First-principles data

| crystal | functional | remark | highest-frequency Γ mode without LO–TO splitting [cm^-1] | observed |
|---|---|---|---|---|
| chalcostibite copper antimony disulphide | DFT-r2SCAN | without LO-TO splitting | 341 | CuSbS2 (chalcostibite, Pnma): highest zone-centre phonon 335 cm⁻¹ (film, Raman) |